DFT results

Q: What does LDA+U give for FeWO4Cl in Pmmn (moments alternating up-down-up-down)?
A: The calculated band gap is 2.0 eV.

Q: What does PET-MAD-S 1.6 (machine-learned potential) give for Sc6As4TeS in C2/m (-2% uniaxial strain along [001])?
A: The volume is 21 Å³ per atom.

Task: estimate the TM result for tungsten sulfide (WS3) in Pm-3m (uniaxially strained by +0.5% along [111]) (remark: doubtful: the k-mesh, or the interpolation on it, may be too coarse).
Answer: energy relative to the unstrained cell 0.135 meV/atom and uniaxial stress, positive in tension 0.357 GPa

Q: What does DFT (PBEsol) give for lanthanum silver sulfide (La5AgS8) in I-4?
A: The volume is 23 Å³ per atom.

Q: What does DFT (r2SCAN) give for niobium tungsten germanide (Nb2WGe2) in P4/mbm?
A: The formation energy is -0.2 eV per atom.

Task: estimate the CHGNet 0.3.0 (machine-learned potential) result for intermetallic Mo5Ni2 in C2/m (remark: doubtful: it relaxed to a cell whose proportions differ from the given one's by over 8%).
Answer: volume 15 Å³ per atom

Q: What does N12 give for Ga4P2AsSb in P3m1 (-1.5% (0001) biaxial strain)?
A: The energy relative to the unstrained cell is 5.981 meV/atom and the mean in-plane stress, positive in tension is -2.641 GPa.

Task: estimate the PET-OMat-S (machine-learned potential) result for magnesium lead mercury telluride (Mg2PbHg4Te7) in R3m.
Answer: volume 38 Å³ per atom

Q: What does DFT (LDA) give for ScPdNiGa in F-43m?
A: The density of states within about 0.2 eV of the Fermi level is 0.533 states/eV per atom and the mean Fermi velocity is 5.429 10⁵ m/s.

Task: estimate the PBEsol+D3 result for N in C2221 (P = 1 GPa) (remark: doubtful: it relaxed to a cell whose proportions differ from the given one's by over 8%).
Answer: volume 16 Å³ per atom

Q: What does GFN1-xTB (tight binding) give for Pb3ZnSe2Te2 in R-3m?
A: The lowest optical phonon at the zone centre (negative if imaginary) is -29.29 cm⁻¹.

Q: What does DFT (PBEsol) give for Sc2CoAlO6 in R3?
A: The volume is 10 Å³ per atom.

Q: What does DFT (PBEsol) give for ZrTi3B2 in P-1 (-1.5% biaxial strain in the (100) plane)?
A: The volume is 13 Å³ per atom.

Task: estimate the DFT (PBEsol) result for intermetallic Fe3Co2PdNi6 in Pmm2.
Answer: volume 11 Å³ per atom

Task: estimate the HSE12s+SOC result for intermetallic Zn2GaMg in Pmma (uniaxially strained by -1% along [001]).
Answer: calculated band gap 0.0 eV

Q: What does CHGNet 0.3.0 (machine-learned potential) give for uranium iron boride (UFe3B2) in P6/mmm (+3% (0001) biaxial strain)?
A: The lowest optical phonon at the zone centre (negative if imaginary) is 60.91 cm⁻¹.

Q: What does MACE-MPA-0 (machine-learned potential) give for intermetallic Fe5PtPdNi in Immm?
A: The volume is 13 Å³ per atom.

Q: What does rev-vdW-DF2 give for MgTe in F-43m?
A: The calculated smallest direct gap is 2.364 eV.
When it is measured, the band gap is 3.5 eV (quoted in the Experimental column of Table 1).

Task: estimate the DFT (PBEsol) result for barium bismuth niobium oxide (Ba2BiNbO6) in C2/m (remark: doubtful).
Answer: hole mass (harmonic mean over directions) 0.398 m_e

Q: What does DFT (PBEsol) give for strontium niobium nitride (Sr2NbN3) in C2/c?
A: The volume is 17 Å³ per atom.

Q: What does DFT (PBEsol) give for MgAl2Te4 in Ama2?
A: The lowest optical phonon at the zone centre (negative if imaginary) is 31.84 cm⁻¹.

Task: estimate the hybrid DFT (HSE06) result for Cu2ZnGeS4 in P-42m (at the lattice parameters of Cu2ZnSnS4).
Answer: calculated smallest direct gap 1.206 eV
Experimentally, unstrained Cu2ZnGeS4 (Pmn21) has a smallest direct gap of 2.38 eV (300 K, electrolyte electroreflectance).

Q: What does hybrid DFT (HSE06) give for Sc2S2Te in Immm?
A: The calculated smallest direct gap is 2.127 eV.

Task: estimate the DFT (r2SCAN) result for CuMg3O4 in R-3m (on the lattice of CdMg3O4).
Answer: magnetic moment 0.1 μB per atom